DFT results

formula & symmetry & system & experimental value & method & remark & result \\
\hline
magnesite (MgCO3) & R-3c & - & volume = 9.31 Å³/atom (297 K, diffraction) & PBEsol+D3 & - & cell volume per atom 9.2 Å3/atom \\
Mg2ZnO3 & P-6m2 & +0.5% biaxial strain in the (0001) plane & - & mBJ & - & direction-averaged hole mass m$_h$ (harmonic mean) 2.671 mₑ \\
sodium lanthanum zirconium oxide NaLaZr$_2$O$_6$ & Imm2 & - & - & DFT-LDA & - & calculated bandgap 3.74 eV \\
indium gallium telluride InGaTe$_2$ & R3m & - & - & r2SCAN+rVV10 & doubtful: it includes the strain energy of another functional's geometry & formation enthalpy -0.40 eV per atom \\